Simulation summary

- L12-ordered Fe3Pt: DFT-r2SCAN volume per atom 13 A^3/atom; vs measured: volume = 14.49 Å³/atom (diffraction)
- Ca2Se7O16 (P1): DFT-r2SCAN volume per atom 17 A^3/atom
- Cs3CuSiTe4 (P21/c): DFT-r2SCAN volume per atom 43 A^3/atom
- CuCl2 (Pnma): r2SCAN+rVV10 volume per atom 21 A^3/atom; vs measured: CuCl2 (C2/m): volume = 21.92 Å³/atom (diffraction)
- PtIn2Se4 (I4/m): r2SCAN+rVV10 volume per atom 26 A^3/atom
- ZnSiO3 (R3c): DFT-r2SCAN volume per atom 8 A^3/atom; vs measured: ZnSiO3 (C2/c): volume = 11.05 Å³/atom (diffraction)
- BaMnO3 (Pnma): DFT-HSE06 volume per atom 14 A^3/atom; vs measured: BaMnO3 (P63/mmc): volume = 13.03 Å³/atom (diffraction)
- VB2O4 (Cc): r2SCAN+U volume per atom 9 A^3/atom
- LiNi20Si2B6 (Fm-3m): DFT-r2SCAN volume per atom 9 A^3/atom
- Y4C3 (I-43d): DFT-r2SCAN volume per atom 17 A^3/atom
- BeZnSnGeP4 (I-4): DFT-r2SCAN volume per atom 20 A^3/atom
- TlGeTe2 (P21/c): r2SCAN+rVV10 volume per atom 35 A^3/atom
- PtSnS4 (P2/m): r2SCAN+rVV10 volume per atom 21 A^3/atom
- ZnPt2Te2 (R-3m): r2SCAN+rVV10 volume per atom 20 A^3/atom
- BONH2 (P21/c): DFT-r2SCAN volume per atom 9 A^3/atom
- GeBrCl (R3m): DFT-r2SCAN volume per atom 29 A^3/atom
- CdZn2TeIBr3 (Imm2): DFT-r2SCAN volume per atom 33 A^3/atom
- LiInGaAsTe2 (Imm2): r2SCAN+rVV10 volume per atom 29 A^3/atom
- MoAlGe (P3112): DFT-r2SCAN volume per atom 15 A^3/atom
- Ag2ZnSnTe2S2 (Fmm2): HSEsol volume per atom 26 A^3/atom
- PrH2 (Fm-3m): DFT-r2SCAN volume per atom 14 A^3/atom; vs measured: volume = 13.99 Å³/atom (diffraction)
- Magnéli phase Ti6O11 (P-1): r2SCAN+U volume per atom 11 A^3/atom; vs measured: volume = 10.52 Å³/atom (diffraction)
- ScHO (R-3m): DFT-HSE06 volume per atom 10 A^3/atom
- NaLa2Si2SBr (R3m): DFT-PBEsol volume per atom 24 A^3/atom